LDA run on Fe4CoMn (Pm) finished: total magnetic moment per atom = 1.88 μB per atom
SevenNet-l3i5 (machine-learned potential) run on triclinic NaHZnP2O7 (P-1, triclinic), ε_[100] = +3%, uniaxial finished: volume per atom = 11.4 Å³ per atom [observed: unstrained NaHZnP2O7 (P-1): volume 10.75 Å³/atom (diffraction)]
Stillinger-Weber (force field) run on orthorhombic Cd3ZnTe2Se2 (Amm2, orthorhombic), ε_[001] = -3.6%, uniaxial finished: volume per atom = 29.0 Å³ per atom
PET-MAD-S 1.6 (machine-learned potential) run on BiSbSeTe2, sheet finished: E_form = -0.26 eV atom⁻¹
EAM (force field) run on FePt2Ni9 (P4/mmm), +2% biaxial strain in the (110) plane finished: volume per atom = 11.5 Å³ per atom
HSE03 run on Cs2AuGaCl6 (Fm-3m), on the lattice of Rb2AuGaCl6 finished: calculated minimum direct energy gap = 0.213 eV
PW91 run on trigonal AlGaP2 (P3m1, trigonal) finished: electron effective mass m* = 0.29 m_0
CHGNet 0.3.0 (machine-learned potential) run on hexagonal Hf3Ir (P6_3/mmc, hexagonal), at a pressure of 5 GPa finished: volume per atom = 19.1 Å³ per atom
HSE03 run on hexagonal Ca2GeO4 (calcium orthogermanate) (P6_3mc, hexagonal) finished: calculated minimum direct energy gap = 4.228 eV
GW (G0W0 from PBE) run on tetragonal HfTiO4 (hafnium titanate) (P4/mmm, tetragonal) finished: calculated minimum direct energy gap = 2.748 eV
r²SCAN run on orthorhombic RuIrO4 (Cmmm, orthorhombic) finished: unit cell dimension a = 6.350 Å, b lattice parameter = 6.360 Å, unit cell dimension c = 3.148 Å, theoretical density = 9.335 g/cm^3, nearest-neighbor distance averaged over all atoms = 1.953 Å, largest Ir–ligand distance in the first coordination shell = 2.001 Å
PBE+rVV10L run on ReO3-type tungsten trioxide, (110) biaxial strain, ε = +0.8% finished: lowest optical phonon frequency at Γ (imaginary shown as negative) = -307.4 cm-1
PBE run on Fe2OF3 (Cmcm), +1% biaxial strain in the (001) plane (remark: not the ground state; doubtful) finished: DOS within ~0.4 eV of E_F = 0.677 states/eV per atom, spin polarization P close to the Fermi level = -83.28 %
PBEsol run on orthorhombic lanthanum lutetium oxide finished: volume per atom = 14.4 Å³ per atom
r2SCAN+D3(BJ) run on Sn2Mo2S3Te5 (Pm) finished: avg. 1NN shell distance (Sn site) = 2.931 Å
PBE run on zinc aluminate spinel (Fd-3m, cubic), ε_[001] = -0.8%, uniaxial finished: strain energy = 0.364 meV/atom, tension-positive uniaxial stress = -1.375 GPa
r²SCAN run on rhombohedral MgZnTe2 (R-3m, rhombohedral) finished: DOS within ~0.2 eV of E_F = 0.165 states/eV per atom, average band velocity magnitude at E_F = 4.040 10⁵ m/s
PET-OMAD-S (machine-learned potential) run on orthorhombic Cd4BeSe2Te3 (Imm2, orthorhombic) finished: lowest optical phonon frequency at Γ (imaginary shown as negative) = 29.51 cm-1
MACE-MPA-0 (machine-learned potential) run on WC-type tantalum nitride, -3% (0001) biaxial strain, out-of-plane dimension fixed (remark: without LO-TO splitting) finished: highest optical phonon frequency at Γ = 544 cm-1
HSE06 run on monoclinic MgMnSeTe (Pm, monoclinic) finished: total magnetic moment per atom = 0.00 μB per atom
PET-MAD-S 1.6+D3(BJ) (machine-learned potential) run on orthorhombic WMo3Se8 (Imm2, orthorhombic) finished: volume per atom = 20.8 Å³ per atom
PBEsol+D3 run on β-beryllium oxide, (001) biaxial strain, ε = +2% finished: volume per atom = 7.3 Å³ per atom [observed: unstrained BeO (P42/mnm): volume 6.97 Å³/atom (diffraction)]
LDA run on tetragonal Ba2ScTaO6 (P4/mmm, tetragonal) finished: E_form = -3.70 eV atom⁻¹
PBE+U run on tetragonal MgCu2SnTe4 (I-4, tetragonal), -1.5% [001] uniaxial strain, lateral dimensions fixed finished: calculated minimum direct energy gap = 0.224 eV
PBEsol run on monoclinic ZrW2MoN4 (P2/m, monoclinic), (001) biaxial strain, ε = -1% finished: unit cell dimension a = 4.930 Å, b lattice parameter = 2.854 Å, unit cell dimension c = 5.801 Å, theoretical density = 12.43 g/cm^3, nearest-neighbor distance averaged over all atoms = 2.167 Å, shortest Zr nearest-neighbour distance = 2.229 Å
PBEsol run on rocksalt calcium selenide (Fm-3m, cubic) finished: unit cell dimension a = 5.876 Å, theoretical density = 3.898 g/cm^3, nearest-neighbor distance averaged over all atoms = 2.938 Å, shortest Ca nearest-neighbour distance = 2.938 Å, largest Ca–ligand distance in the first coordination shell = 2.938 Å [observed: a = 5.924 Å (rock salt), density 3.77 g/cm³ (B1)]
LDA run on cubic MgCdAl4O8 (F-43m, cubic) finished: harmonic mean of the directional hole effective masses = 1.051 m_0
PBE run on tetragonal CuIn (P4/mmm, tetragonal) finished: DOS within ~0.2 eV of E_F = 0.366 states/eV per atom
PBEsol0 run on cubic C (carbon) (Fd-3m, cubic), (001) biaxial strain, ε = +1.2% finished: calculated minimum direct energy gap = 7.372 eV [observed: unstrained C (diamond, Fd-3m): smallest direct gap 7.2 eV (298 K)]
PBEsol run on tetragonal Ca2ZrTiO6 (P4/mmm, tetragonal) finished: theoretical density = 4.163 g/cm^3, nearest-neighbor distance averaged over all atoms = 2.120 Å, unit cell dimension a = 5.606 Å, unit cell dimension c = 4.001 Å, mean bond length between the Ca site and its 12 nearest neighbours = 2.812 Å
MACE-MPA-0 (machine-learned potential) run on BaHfAl4 (F-43m) (remark: without LO-TO splitting) finished: highest optical phonon frequency at Γ = 325 cm-1
PBE+D3(BJ) run on hexagonal NbWSe4 (P-6m2, hexagonal), (0001) biaxial strain, ε = +3.6% finished: unit cell dimension a = 3.465 Å, unit cell dimension c = 12.48 Å, theoretical density = 7.583 g/cm^3, nearest-neighbor distance averaged over all atoms = 2.587 Å, shortest Se nearest-neighbour distance = 2.573 Å, largest Se–ligand distance in the first coordination shell = 2.602 Å